First-principles data

## MgB4 in Pnma, +2.4% biaxial strain in the (100) plane, other dimensions held
M06-HF results
computed band gap: 3.95 eV

## CsH in Pm-3m, (111) biaxial strain, ε = +3%
vdW-DF-C09 results
computed band gap: 2.66 eV
measured: CsH (Fm-3m): band gap 4.4 eV (at zero pressure)

## SrSbVO5 in P-1, (100) biaxial strain, ε = -3%
HSE06 hybrid DFT results
computed band gap: 3.29 eV

## KTaO3 in Pm-3m, (110) biaxial strain, ε = +1%
HSEsol results
computed band gap: 3.33 eV
measured: unstrained KTaO3 (Pm-3m): band gap 3.6 eV (powder, diffuse reflectance absorption spectroscopy)

## CdSn4S2Te3 in I4/mmm
optB88-vdW results
computed band gap: 0.00 eV

## InGa4N3Sb2 in Imm2
DFT-LDA results
computed band gap: 0.00 eV

## In2Ga2AsSb3 in R-3m, [0001] axis strained by -2.25%, remaining dimensions unchanged
HSE06 hybrid DFT results
computed band gap: 0.00 eV

## La4Cu4As3P in Imm2
DFT (PBEsol) results
computed band gap: 0.00 eV

## cotunnite-type CdF2, +3% (010) biaxial strain, out-of-plane dimension fixed
BEEF-vdW results
computed band gap: 3.00 eV
measured: unstrained CdF2 (cubic fluorite, Fm-3m): band gap 8.0 eV

## Lu6PtIn2 in P-62m
LDA (VWN) results
computed band gap: 0.00 eV

## Cs2CaMn2Te4 in C2/m
DFT (PBEsol) results
computed band gap: 1.05 eV

## Ag2AlF5 in Immm
HSE06 hybrid DFT results
computed band gap: 3.46 eV

## MgLa2ZrO6 in R-3
HSE06 hybrid DFT results
computed band gap: 6.13 eV

## HfCr2TiN2 in Pm, sheared by +0.75% between the [100] and [010] axes
DFT (PBEsol) results
computed band gap: 0.00 eV

## TaTi3Co12 in Immm
r2SCAN meta-GGA results
remark: doubtful
computed band gap: 0.00 eV

## TlRuCrO6 in P312
DFT (PBEsol) results
computed band gap: 0.00 eV